Computed values

Task: estimate the MACE-MPA-0 (machine-learned potential) result for O₄SrW (I4₁/amd).
Answer: V/N 17.7 Å³/atom

Task: estimate the PET-OMat-S (machine-learned potential) result for Ge₂MoSi₂W (Cmmm).
Answer: V/N 14.5 Å³/atom

Q: What does PET-MAD-S 1.6 (machine-learned potential) give for Mg3Y3Ir2Au (P-62m)?
A: The V/N is 21.0 Å³/atom.

Q: What does rigid-ion Morse (force field) give for Ba₂O₆SnZr (Fm3̄m)?
A: The V/N is 14.4 Å³/atom.

Q: What does r2SCAN meta-GGA give for AuGa₂Pt₂ (P4/mbm)?
A: The V/N is 15.7 Å³/atom.

Q: What does r2SCAN+D3(BJ) give for monteponite (CdO)?
A: The V/N is 13.0 Å³/atom.
Measurements on it find a volume of 12.95 Å³/atom (diffraction).

Q: What does r2SCAN+D3(BJ) give for In₃Te₄ (C2/m)?
A: The V/N is 31.1 Å³/atom.

Task: estimate the r2SCAN meta-GGA result for AgInTe₂ (P2₁).
Answer: V/N 34.3 Å³/atom
In experiments on AgInTe2 (I-42d), the volume is 33.02 Å³/atom (diffraction).

Q: What does r2SCAN+rVV10 give for CoFeIP (Pmm2)?
A: The V/N is 18.6 Å³/atom.

Task: estimate the DFT (PBEsol) result for Cd₂In₂Li₂SeTe₅ (P1).
Answer: V/N 31.7 Å³/atom

Task: estimate the HSE06 hybrid DFT result for Ag₄CoFeSc₆ (Amm2).
Answer: V/N 18.4 Å³/atom

Task: estimate the DFT (PBEsol) result for CoLaO₃ (Pnma).
Answer: V/N 10.8 Å³/atom
When CoLaO3 (Pm-3m) is measured, the volume is 11.15 Å³/atom (diffraction).

Task: estimate the DFT (PBEsol) result for U4ReOsAl6 (P-3m1).
Answer: V/N 17.6 Å³/atom

Task: estimate the r2SCAN meta-GGA result for LaZnNiGe2 (I-4m2).
Answer: V/N 18.2 Å³/atom

Q: What does DFT (PBEsol) give for As₂BaCaZn (Cmc2₁)?
A: The V/N is 25.9 Å³/atom.

Q: What does r2SCAN meta-GGA give for Ge₂NSc₂Ti₂ (I4/mmm)?
A: The V/N is 16.4 Å³/atom.

Task: estimate the r2SCAN meta-GGA result for CsKP₂Zn₂ (C2/m).
Answer: V/N 26.2 Å³/atom

Task: estimate the PET-OMat-S+D3(BJ) (machine-learned potential) result for Au₂N₄SeTe (P1) (remark: doubtful: it relaxed to a cell whose proportions differ from the given one's by over 8%).
Answer: V/N 25.2 Å³/atom

Q: What does r2SCAN meta-GGA give for CdS₃Te₂Zn₄ (Imm2)?
A: The V/N is 24.1 Å³/atom.

Q: What does SevenNet-l3i5 (machine-learned potential) give for Cd₄SSe₂Te (Cm)?
A: The V/N is 30.4 Å³/atom.

Q: What does MACE-MPA-0 (machine-learned potential) give for CoPdNi4 (P4mm)?
A: The V/N is 11.8 Å³/atom.

Q: What does PET-OMat-S (machine-learned potential) give for GdCoPbSi2 (Fmm2)?
A: The V/N is 19.2 Å³/atom.

Task: estimate the MACE-MPA-0+D3(BJ) (machine-learned potential) result for GaN₅Sc₄ (Immm).
Answer: V/N 10.9 Å³/atom

Q: What does PET-OMAD-S (machine-learned potential) give for Ba₆CaSr₈ (R3̄)?
A: The V/N is 54.7 Å³/atom.

Q: What does PET-MAD-S 1.6 (machine-learned potential) give for Br₅Cs₂In (P4/mmm)?
A: The V/N is 41.0 Å³/atom.

Q: What does r2SCAN meta-GGA give for SrIn2O4 (Fd-3m)?
A: The V/N is 15.2 Å³/atom.
As measured, SrIn2O4 (Pnma) has a volume of 13.10 Å³/atom (diffraction).

Q: What does r2SCAN+SOC give for Br₅CsMgRb₂ (Immm)?
A: The V/N is 37.3 Å³/atom.

Q: What does r2SCAN meta-GGA give for Hg₂S₃SeZn₂ (Pm)?
A: The V/N is 23.3 Å³/atom.

Task: estimate the SevenNet-l3i5 (machine-learned potential) result for CuNi₇Pt (Fmm2).
Answer: V/N 11.5 Å³/atom

Task: estimate the PET-OMat-S+D3(BJ) (machine-learned potential) result for AlInN₄ScY (P2/m).
Answer: V/N 11.6 Å³/atom

Task: estimate the r2SCAN meta-GGA result for LaNiSi₂ (R3̄m).
Answer: V/N 18.2 Å³/atom

Task: estimate the DFT (PBEsol) result for BaCo₂O₃ (P2/m) (remark: doubtful: it relaxed to a cell whose proportions differ from the given one's by over 8%).
Answer: V/N 14.3 Å³/atom